optB88-vdW run on Se₂TeZn₃ (space group #21), neutral Zn vacancy (next to 3 Se and 1 Te), pure-element reservoirs, 24-atom supercell (remark: doubtful: it includes the strain energy of another functional's geometry) finished: formation enthalpy = 2.62 eV
DFT (r2SCAN) run on Co₂Se₃Ti (space group #11), neutral Li interstitial, 24 atoms per supercell finished: D(E) averaged from about 0.4 eV below to about 0.4 eV above E_F = 0.363 states/eV per atom, spin polarization around the Fermi energy = -68.97 %, total magnetic moment per cell = 14.24 Bohr magnetons, maximum local spin moment = 1.873 Bohr magnetons
hybrid DFT (HSE06) run on O₅SiTiZn (space group #9), In dopant on a Zn site, substitution level 1/4 finished: lattice parameter a = 7.044 Å, b = 8.208 Å, c = 7.196 Å, ⟨d⟩ from the doped site to its 4 NNs = 2.152 Å, change in average atomic volume = -0.031 %
DFT-PBEsol run on Ti2GaSi3 (space group Amm2), (010) surface, 3.6 Å film finished: electron work function = 4.55 eV
PBEsol+D3 run on MgAu2Bi (space group P4/mmm), (110) surface, 7.3 Å film finished: D(E) averaged from about 0.2 eV below to about 0.2 eV above E_F = 0.373 states/eV per atom
HISS run on Ag₂BaSe₂SiTe₂ (space group #42), (110) slab, 14.5 Å thick finished: CBM depth below vacuum = 3.67 eV
DFT (r2SCAN) run on NiPTi (space group #62), (001) slab, 3.4 Å thick finished: electron work function = 3.53 eV
MACE-MPA-0 (machine-learned potential) run on Co₇Si₂Y₃ (space group #12), Al dopant on a Si site, substitution level 1/6 finished: substitution energy = 0.83 eV
DFT-PBEsol run on CaCr₃Ni₃P₆Sr₂ (space group #22) finished: D(E) averaged from about 0.4 eV below to about 0.4 eV above E_F = 0.647 states/eV per atom, excess enthalpy over a mechanical mixture of I4̄m2 SrCrNiP₂ and I4̄m2 CaCrNiP₂ = 9.259 meV/atom
DFT-PBEsol run on Al₅Fe₄Ni (space group #123), (110) slab, 6.1 Å thick finished: D(E) averaged from about 0.2 eV below to about 0.2 eV above E_F = 1.095 states/eV per atom, maximum local spin moment = 1.768 Bohr magnetons
rev-vdW-DF2 run on SnSi6C (space group Cm), (010) surface, 9.1 Å film (remark: doubtful: it includes the strain energy of another functional's geometry) finished: E_surf = 1.11 J/m2
r2SCAN+D3(BJ) run on Ge₂SSe₂Te (space group #4) finished: conduction-band effective mass = 0.52 mₑ
mBEEF run on Al₂CaPd₄Y (space group #187), (112̄0) slab, 10.8 Å thick (remark: doubtful: it includes the strain energy of another functional's geometry) finished: E_surf = 1.24 J/m2
DFT (r2SCAN) run on P₅Sb (space group #11) finished: volume = 21.5 Å³/atom
DFT (r2SCAN) run on B2 IrSc, (110) slab, 6.8 Å thick finished: E_surf = 2.00 J/m2
HSEsol+SOC run on Al₈In (space group #139) (remark: doubtful) finished: D(E) averaged from about 0.4 eV below to about 0.4 eV above E_F = 0.394 states/eV per atom
MEAM (force field) run on Ca₄Mg (space group #87), (101) slab, 11.1 Å thick finished: E_surf = 0.55 J/m2
DFT (LDA) run on AuCu4 (space group I4/mmm) (remark: doubtful: it includes the strain energy of another functional's geometry) finished: E_f = 0.02 eV/atom
DFT (r2SCAN) run on MnFeS3 (space group P21/m) (remark: doubtful) finished: E_f = -0.64 eV/atom
hybrid DFT (HSE06) run on Mg₂SSe₄Zn₃ (space group #44), (010) slab, 8.1 Å thick finished: computed minimum direct band gap = 3.141 eV
DFT-PBEsol run on NbPt₉Zn₂ (space group #123), neutral Pt vacancy (site 3 of 4), pure-element reservoirs, 24-atom supercell finished: formation enthalpy = 1.87 eV
DFT (LDA) run on CuK₂O₂ (space group #139), (100) slab, 7.7 Å thick finished: net magnetization = 0.00 Bohr magnetons per atom
hybrid DFT (HSE06) run on SrSiAs2O8 (space group C2/m), (100) surface, 3.9 Å film finished: computed minimum direct band gap = 1.107 eV
DFT (LDA) run on C₂N₂NiS₂ (space group #12) finished: maximum local spin moment = 1.050 Bohr magnetons; vs experimental value: ordered moment 1.75 μB (for Ni, 1.5 K, neutron powder diffraction)